compound  symmetry  system  functional  result  expt.
orthorhombic PtNiSi2  Pmn2_1, orthorhombic  Pd substitutional on Ni, ε_biaxial = -3.6%, strain plane (010) in the ordered-cell basis, Pd doping level 25%  PBE  lattice parameter a 3.395 angstrom; b-axis length 5.720 angstrom; unit-cell parameter c 5.627 angstrom; mean distance between the dopant and its 10 nearest neighbours 2.650 angstrom; relative change in volume per atom 1.732 %  -
tetragonal FePt2Ni  P4/mmm, tetragonal  -  PBE  lattice parameter a 2.720 angstrom; unit-cell parameter c 7.403 angstrom; density 15.30 g/cm³; mean nearest-neighbor separation 2.668 angstrom; shortest interatomic contact 2.667 angstrom  a = 3.871, c = 3.635 Å (ferronickelplatinum), density 15.39 g/cm³ (ferronickelplatinum, calculated from X-ray cell)
tetragonal MnCo6Pt  P4/mmm, tetragonal  -  PBEsol  lattice parameter a 3.525 angstrom  -
rhombohedral InFe3O6  R3, rhombohedral  -  PBEsol  lattice parameter a 5.118 angstrom; unit-cell parameter c 13.80 angstrom  -
cubic MgCdGa4O8  F-43m, cubic  -  PBE  lattice parameter a 8.616 angstrom  -
MgCdZnO3  P3m1  In substituting for Zn, 1 in 4  PBE  lattice parameter a 3.167 angstrom; unit-cell parameter c 7.945 angstrom; mean distance between the dopant and its 6 nearest neighbours 2.223 angstrom; relative change in volume per atom 3.903 %  -
HfTiO4  Cm  Pd substituting for Ti (6-fold site), 1 in 8  PBE  lattice parameter a 12.88 angstrom; b-axis length 3.912 angstrom; unit-cell parameter c 6.808 angstrom; mean distance between the dopant and its 6 nearest neighbours 2.052 angstrom; relative change in volume per atom 0.487 %  -
β1-NiZn  -  -  PBE  lattice parameter a 2.715 angstrom; unit-cell parameter c 3.283 angstrom; density 8.515 g/cm³; mean nearest-neighbor separation 2.526 angstrom; shortest interatomic contact 2.526 angstrom  a = 2.751, c = 3.211 Å (tetragonal)
parkerite-type Pd3Bi2Se2  -  -  PBE  lattice parameter a 11.96 angstrom; b-axis length 8.583 angstrom; unit-cell parameter c 8.544 angstrom; density 9.333 g/cm³; mean nearest-neighbor separation 2.593 angstrom; β angle of the conventional unit cell 133.4 deg  a = 11.74, b = 8.434, c = 8.416 Å (monoclinic parkerite-type, single crystal, 296 K, single-crystal XRD, on the paper's own axes)
Pd2Se3S  P21  -  rev-vdW-DF2  lattice parameter a 5.897 angstrom; b-axis length 5.808 angstrom; unit-cell parameter c 7.181 angstrom  -
orthorhombic HfTiGe2Si2  F222, orthorhombic  -  PBEsol  lattice parameter a 4.990 angstrom; b-axis length 8.542 angstrom; unit-cell parameter c 8.831 angstrom; density 7.549 g/cm³; mean nearest-neighbor separation 2.624 angstrom; shortest interatomic contact 2.614 angstrom  -
rhombohedral ScZnInO4  R3m, rhombohedral  -  r2SCAN  lattice parameter a 3.412 angstrom; unit-cell parameter c 26.45 angstrom  -
orthorhombic ordered W0.5Mo0.5S2  Pmma, orthorhombic  -  PBE+D3(BJ)  lattice parameter a 12.10 angstrom; b-axis length 3.152 angstrom; unit-cell parameter c 5.459 angstrom  -
orthorhombic WTiSi2  Imm2, orthorhombic  -  PBEsol  lattice parameter a 3.085 angstrom; b-axis length 7.837 angstrom; unit-cell parameter c 4.766 angstrom; density 8.296 g/cm³; mean nearest-neighbor separation 2.563 angstrom; shortest interatomic contact 2.560 angstrom  -
Nb2CSn MAX phase  P6_3/mmc, hexagonal  Cl substitutional on C, substitution level 1/8  r2SCAN  lattice parameter a 3.308 angstrom; unit-cell parameter c 13.73 angstrom; mean distance between the dopant and its 6 nearest neighbours 2.392 angstrom; relative change in volume per atom 2.252 %  -
orthorhombic In4GaPAs4  Imm2, orthorhombic  -  PBEsol  lattice parameter a 4.208 angstrom; b-axis length 4.220 angstrom; unit-cell parameter c 29.84 angstrom; density 5.388 g/cm³; mean nearest-neighbor separation 2.565 angstrom; shortest interatomic contact 2.441 angstrom  -
phenacite-type Ge3N4  -  Bi substitutional on Ge, substitution level 1/12  PBEsol  lattice parameter a 8.111 angstrom; unit-cell parameter c 3.148 angstrom; mean distance between the dopant and its 4 nearest neighbours 2.146 angstrom; relative change in volume per atom 3.217 %  -
rhombohedral NaCrS2  R-3m, rhombohedral  P substitutional on S, (0001)-oriented, in-plane biaxial strain of -3%, 1 of 14 sites doped  PBEsol  lattice parameter a 3.431 angstrom; unit-cell parameter c 19.81 angstrom; mean distance between the dopant and its 3 nearest neighbours 2.343 angstrom; relative change in volume per atom 0.459 %  -
trigonal Ni2In3  P-3m1, trigonal  Cd substitutional on In (11-fold site), substitution level 1/18  PBEsol  lattice parameter a 4.354 angstrom; unit-cell parameter c 5.271 angstrom; mean distance between the dopant and its 11 nearest neighbours 2.882 angstrom; relative change in volume per atom -0.195 %  -
4H-SiC  -  B substitutional on C (site 2 of 2), substitution level 1/16  PBEsol  lattice parameter a 3.092 angstrom; unit-cell parameter c 10.18 angstrom; mean distance between the dopant and its 4 nearest neighbours 1.948 angstrom; relative change in volume per atom 1.336 %  -
trigonal Nb2WCN2  P3m1, trigonal  -  PBEsol  lattice parameter a 2.923 angstrom; unit-cell parameter c 8.564 angstrom  -
orthorhombic Ta2O5  Pmmn, orthorhombic  -  PBEsol  lattice parameter a 3.829 angstrom; b-axis length 12.97 angstrom; unit-cell parameter c 3.853 angstrom; density 7.667 g/cm³; mean nearest-neighbor separation 1.918 angstrom; shortest interatomic contact 1.892 angstrom  Ta2O5 (phase not stated): density 8.2 g/cm³ (printed as specific gravity)
4H-Ge  -  Al substitutional (site 2 of 2), substitution level 1/32  PBE  lattice parameter a 4.069 angstrom; unit-cell parameter c 13.39 angstrom; mean distance between the dopant and its 4 nearest neighbours 2.485 angstrom; relative change in volume per atom 0.099 %  -
ThPd4Al8  I4/mmm  -  r2SCAN  lattice parameter a 8.886 angstrom; unit-cell parameter c 5.400 angstrom  -